Crystal; Space group; System; Method; Result; experimental value
orthorhombic MgPtAl; Pnma, orthorhombic; -; r²SCAN; magnetic moment 0.00 μB per atom; -
tetragonal BeSiN2; P4_12_12, tetragonal; -; r²SCAN; formation energy -1.37 eV per atom; -
tetragonal SrTiO3; -; -; r²SCAN+rVV10; "density 5.15 g/cm³; energy above competing phases -53 meV/atom; cohesive energy 6.61 eV/atom"; SrTiO3 (isometric, Pm-3m): density = 5.13 g/cm³ (single crystal)
hexagonal LaB2N3; P6_3/mcm, hexagonal; -; r²SCAN+rVV10; volume 11.5 Å³ per atom; -
orthorhombic Ca3Mg4Si4; Immm, orthorhombic; (121) surface plane; PET-MAD; "transition-state energy for splitting H2 by a learned potential, which relaxed the structures 0.26 eV; energy of H2's fragments side by side by a learned potential, which relaxed the structures -0.29 eV"; -
alpha-K2TaF7; -; -; r²SCAN; formation energy -3.47 eV per atom; -
MgBe2N2; R-3m; -; HSE06+D3; formation energy -0.93 eV per atom; -
B2 RhAl; Pm-3m; -; GGA-PBE; "density 7.98 g/cm³; energy above competing phases -340 meV/atom; cohesive energy 5.66 eV/atom; states at Fermi level 0.25 per eV per atom"; density = 8.1 g/cm³ (X-ray)
trigonal KAlMo2O8; P-3m1, trigonal; -; PBE0; magnetic moment 0.00 μB per atom; -
tetragonal PrRh2P2; P4/nmm, tetragonal; -; r²SCAN; volume 16.7 Å³ per atom; -
trigonal Li2CeP2; P-3m1, trigonal; -; the Hubbard-I limit (on PBEsol, with multiplets scaled to measurement); "f ion's valence in the Hubbard-I limit 3; energy to bring an electron from the filled bands into the f shell, in the Hubbard-I limit 5.1 eV"; -
tetragonal ScGa3P4; I-42m, tetragonal; -; r²SCAN+rVV10; formation energy -0.59 eV per atom; -